First-principles data

| Crystal | Symmetry | Functional | Result | experiment |
|---|---|---|---|---|
| C$_{16}$H$_{19}$ClO$_2$S | #2 | r²SCAN+rVV10 | energy above the convex hull 162 meV atom⁻¹; cohesive energy per atom 4.72 eV atom⁻¹; density 1.43 g/cc | - |
| Bi$_3$AuO$_6$ | #10 | r²SCAN | single-crystal elastic constant C46 -0.2 GPa | - |
| ScBe$_{13}$ | #226 | r²SCAN | shear elastic modulus 127 GPa; modulus of elasticity in tension 278 GPa; Poisson's ratio (μ) 0.10; density 2.13 g/cc; incompressibility K 115 GPa; Ranganathan–Ostoja-Starzewski anisotropy index 0.13 | density = 2.088 g/cm³ (X-ray density) |
| C18H10Cl2N2O2 | P-1 | r²SCAN+rVV10 | incompressibility 18 GPa | - |
| Hf2MoIr | Fm-3m | r²SCAN | DOS(E$_F$) 0.85 per eV per atom | - |
| Na$_2$ZrOsO$_6$ | #225 | r²SCAN | average Na Bader charge 0.91 e; average Zr Bader charge 2.64 e; average Os Bader charge 2.66 e; average O Bader charge -1.19 e | - |
| Ba$_8$Rh$_2$F | #12 | r²SCAN+rVV10 | V/N 45.0 A^3/atom | - |
| cuprous aluminum tetrachloride | #112 | HSE | calculated electronic band gap 4.49 eV | optical gap = 4.39 eV (powder, diffuse reflectance) |